Computed values

beryllium gallium oxide (Be2Ga2O5) in C222_1, #20 by r²SCAN => energy of formation -2.33 eV/atom
BeCrO4 (beryllium chromate) in P3_121, #152, temperature: 300 by r²SCAN => lattice thermal conductivity in its best direction at 300 K by the Boltzmann equation in r2SCAN 2.88 W/(m K), mean lattice thermal conductivity with one isotope of each element at 300 K by the Boltzmann equation in r2SCAN 2.22 W/(m K), share of the heat-carrying phonons' scattering that is by four-phonon collisions at 300 K by the Boltzmann equation in r2SCAN 38 %, free path beyond which half of the heat is carried at 300 K by the Boltzmann equation in r2SCAN 3.2 nm
sulvanite-type copper tantalum telluride by r²SCAN => mean electron mass 1.06 m_e
Cu2CdSiSe4 in I-4, #82 by HSE => calculated band gap 1.66 eV
cesium thallium calcium chloride (Cs6Tl4Ca5Cl20) in Imm2, #44 by HSE => calculated band gap 4.19 eV
potassium sodium indium oxide (K2Na3InO4) in Pmc2_1, #26, temperature: 300 by Boltzmann equation in PET-MAD, on a structure that the potential relaxed and DFT didn't => mean lattice thermal conductivity at 300 K by the Boltzmann equation in a learned potential 0.98 W/(m K), lattice thermal conductivity in its best direction at 300 K by the Boltzmann equation in a learned potential 1.10 W/(m K), lattice thermal conductivity in its worst direction at 300 K by the Boltzmann equation in a learned potential 0.76 W/(m K), ratio of the best direction's lattice thermal conductivity to the worst's at 300 K by the Boltzmann equation in a learned potential 1.44, mean lattice thermal conductivity with one isotope of each element at 300 K by the Boltzmann equation in a learned potential 0.98 W/(m K), mean width of the phonons, as a share of their frequency, at 300 K by the Boltzmann equation in a learned potential 5.1 %
dysprosium titanium oxide (Dy2Ti3O9) in Pnma, #62 by r²SCAN => density 6.11 g/cm³, energy above competing phases 30 meV/atom
AgSb5S8 in P-1, #2 by r²SCAN+rVV10 => density 4.70 g/cm³, energy above competing phases 10 meV/atom, cohesive energy 3.28 eV/atom
gold chromium sulfide (AuCrS2) in R-3m, #166 by r²SCAN+rVV10 => volume 18.9 Å³/atom; vs experiment: AuCrS2 (R3m): volume = 18.78 Å³/atom (diffraction)
Lu-W-Os compound Lu2W3Os in R-3m, #166 by r²SCAN => energy of formation -0.10 eV/atom
KBaSCl in R3m, #160 by vdW-DF-cx => energy of formation -2.10 eV/atom
Na-Zr-In compound NaZrIn2 in P4/mmm, #123 by GGA-PBE => net moment 0.00 μB/atom
KBr3 (potassium tribromide) in R-3m, #166 by r²SCAN+rVV10 => net moment 0.00 μB/atom
calcium rhodium phosphide (Ca2Rh3P) in R-3m, #166 by isotropic Eliashberg theory in PBEsol => superconducting temperature by isotropic Eliashberg theory 1.5 K
BaTiSi3O9 in P6_3, #173 by r²SCAN+rVV10 => calculated band gap 3.92 eV
Be4P2Se in I-4m2, #119 by r²SCANh => net moment 0.00 μB/atom
rock-salt thallium bromide in Fm-3m, #225 by r²SCAN => net moment 0.00 μB/atom
magnesium tin selenide (Mg2SnSe4) in Pnma, #62 by HSE => energy of formation -0.98 eV/atom
Pd-Cu-Cd-Sn compound Pd2Cu2Cd3Sn in R-3m, #166 by r²SCAN+rVV10, from the optical spectrum => plasma energy of the free electrons 7.80 eV
Sr2C7P in P-1, #2 by r²SCAN => energy of formation -0.35 eV/atom
LaAs2 (lanthanum diarsenide) in P1, #1 by r²SCAN+rVV10 => energy of formation -1.25 eV/atom
TiNb2ON4 in Cmcm, #63 by HSE => calculated band gap 2.10 eV
Ti3OH in R3m, #160 by the learned potential PET-MAD, at its own relaxed structure and not DFT's => volume in a learned potential, at its own relaxed structure 11.23 Å³ per atom, formation energy in a learned potential, at its own relaxed structures -1.283 eV per atom, energy above rivals in a learned potential, at its own relaxed structures 98 meV per atom
barium molybdenum nitride (BaMo2N4) in P6_322, #182 by r²SCAN => energy above competing phases 63 meV/atom, states at Fermi level 0.28 per eV per atom